DFT results

crystal  space group  system  theory  result  observed
hexagonal SiO2  P6222  -  HSE06@PBE  calculated band gap 7.36 eV  SiO2 (amorphous): band gap 9.3 eV (photoconductivity)
CuBr  P63/mmc  -  PET-MAD-S 1.6+D3(BJ) (machine-learned potential)  volume 21.3 Å³ per atom  CuBr (F-43m): volume 23.03 Å³/atom (diffraction)
rhombohedral MoTi3Ge4  R3  -  MACE-MPA-0 (machine-learned potential)  bulk modulus 151 GPa  -
tetragonal Sr5Si3  I4/mcm  +1.5% (001) biaxial strain  DFT (r2SCAN)  energy relative to the unstrained cell 2.476 meV/atom; mean in-plane stress, positive in tension 0.883 GPa  -